1. KRhSe2 (space group R-3m): DFT (r2SCAN) volume 22.9 Å³/atom
2. Ru2RhNiAl4 (space group Pmm2), -1% uniaxial strain along [100]: MACE-MPA-0 (machine-learned potential) volume 13.2 Å³/atom
3. Bi-IV: hybrid DFT (HSE06) volume 31.6 Å³/atom; vs experiment: Bi (R-3m): volume 35.07 Å³/atom (78 K, diffraction)
4. ordered In0.4Ga0.4Al0.2As0.4Sb0.6 (space group Cm, no. 8): DFT (LDA) volume 27.6 Å³/atom